{"compound": "briartite (Cu2FeGeS4)", "method": "r2SCAN meta-GGA", "atomic volume [Å3/atom]": 18, "expt.": "volume 18.63 Å³/atom (diffraction)"}
{"compound": "Fe3Ge", "space_group": "Pm-3m", "method": "r2SCAN+rVV10", "intermediate-to-maximum principal plasma frequency ratio": 1, "integrated solar absorptance A_sol of an optically flat surface [%]": 38, "visible light transmittance of a film 10 nm thick [%]": 23, "quasi-static Q_LSPR (−ε_1/ε_2) at 633 nm": 0.30, "optical reflectivity at a wavelength of 633 nm [%]": 63, "reflectance contrast between polarisations at 633 nm [points]": 0}
{"compound": "Ta2W3Re2", "space_group": "I4/mmm", "method": "DFT (PBEsol)", "calculated band gap E_g [eV]": 0.0}
{"compound": "Pu2Mo2C3", "space_group": "C2/m", "method": "r2SCAN meta-GGA", "atomic volume [Å3/atom]": 15}
{"compound": "HfMn2Ga5", "space_group": "I4/mmm", "method": "r2SCAN meta-GGA", "remark": "the magnetic order is undecided", "net magnetization [μ_B/atom]": 0.8}
{"compound": "CdGa4As4S", "space_group": "R3m", "system": "carriers: holes", "method": "HSE06 with spin-orbit coupling where it matters, averaged at 300 K, over all directions", "average effective mass of holes with the HSE06 hybrid functional [m₀]": 0.33}
{"compound": "Ti2W2C3", "space_group": "C2/m", "method": "r2SCAN meta-GGA", "net magnetization [μ_B/atom]": 0.0}
{"compound": "CuInF6", "space_group": "R-3", "method": "r2SCAN+U", "atomic volume [Å3/atom]": 12}
{"compound": "NbO(AsO4)", "space_group": "Pnma", "method": "HSE06 hybrid DFT", "calculated band gap E_g [eV]": 4.0}
{"compound": "RbMg4Bi3", "space_group": "P4/mmm", "method": "r2SCAN+rVV10", "atomic volume [Å3/atom]": 32}
{"compound": "Ruddlesden-Popper Ba2SnO4", "system": "temperature: 300, mass of: Ba, mass: 87.6", "method": "Boltzmann equation in r2SCAN, with Ba's mass set to 87.6", "share of κ_lat due to interband phonon tunnelling at 300 K (r2SCAN, Boltzmann equation, mass substitution on one element) [%]": 3.25, "4-phonon to total scattering rate ratio τ_4ph⁻¹/τ_tot⁻¹ for heat-carrying modes with one element's mass rescaled (phonon BTE, r2SCAN, 300 K) [%]": 8.9, "mean free path Λ_50 at which the normalized cumulative κ_lat reaches 0.5 (r²SCAN BTE, one element's mass modified, T = 300 K) [nm]": 39.1, "κ_L along a at 300 K (BTE, r2SCAN, one element's mass modified) [W/m·K]": 7.47, "phonon thermal conductivity along the b axis at T = 300 K from r²SCAN Boltzmann transport calculations with the mass of one atomic species modified [W/m·K]": 7.47, "κ_L along c at 300 K (r2SCAN BTE, mass of one atomic species changed) [W/m·K]": 5.36}
{"compound": "TiV2Cr", "space_group": "Immm", "method": "r2SCAN meta-GGA", "max. atomic moment [Bohr magnetons]": 1.47, "magnetisation μ_0M [T]": 0.00, "unsigned degree of spin polarisation at E_F [%]": 0.00, "energy change from FM to the most stable non-FM ordering [meV per magnetic atom]": -25}
{"compound": "LiNb2O5", "space_group": "P1", "method": "r2SCAN meta-GGA", "heat of formation [eV/atom]": -2.8}
{"compound": "LaMgCu2", "space_group": "P6_3/mmc", "method": "r2SCAN meta-GGA", "mean interband contribution to Im ε between 800 and 2500 nm": 27.5, "mean absorption cross section per unit volume of a small sphere in water at wavelengths from 700 to 1350 nm [μm² per μm³]": 5.4, "mean absorption cross section per unit volume of a small sphere in water at wavelengths from 400 to 700 nm [μm² per μm³]": 24.7}
{"compound": "La2O2Te", "space_group": "I4/mmm", "method": "HSE06 hybrid DFT", "net magnetization [μ_B/atom]": 0.0}
{"compound": "LiCuGa2Te4", "space_group": "I-4", "method": "r2SCAN+rVV10", "maximum directional lattice thermal conductivity at 300 K from the Boltzmann transport equation with r2SCAN [W/m·K]": 7.90}